formula, symmetry, system, method, remark, result, experiment
Ba2TiSnO6, Pmm2, at 9 GPa, DFT-PBE, doubtful, average electron effective mass 0.56 m₀, -
ordered PbTe0.5S0.5, R-3m, +3% biaxial strain in the (0001) plane, DFT-r2SCAN, -, theoretical bandgap 0.72 eV, -
CaTiO3, P4mm, -, GW (G0W0@LDA), -, theoretical bandgap 4.09 eV, "CaTiO3 (orthorhombic perovskite, Pnma): band gap = 3.5 eV"
RbLaS2, R-3m, "+2% biaxial strain in the (0001) plane, other dimensions held", PET-OMat-S (machine-learned potential), without LO-TO splitting, maximum zone-center phonon frequency (no LO-TO splitting) 224 cm⁻¹, -
WNbCo6, P4/mmm, +2.4% biaxial strain in the (001) plane, DFT-r2SCAN, -, cell volume per atom 11.8 Å3/atom, -
C14 ScFe2, P63/mmc, +2% biaxial strain in the (0001) plane, DFT-PBEsol, -, cell volume per atom 13.8 Å3/atom, unstrained ScFe2 (Fd-3m): volume = 14.53 Å³/atom (diffraction)
MnFeNi6, P4/mmm, -, RPBE, -, magnetic moment 1.26 μB/atom, -
GaP, P-6m2, -, SevenNet-l3i5 (machine-learned potential), -, cell volume per atom 17.3 Å3/atom, GaP (F-43m): volume = 20.24 Å³/atom (diffraction)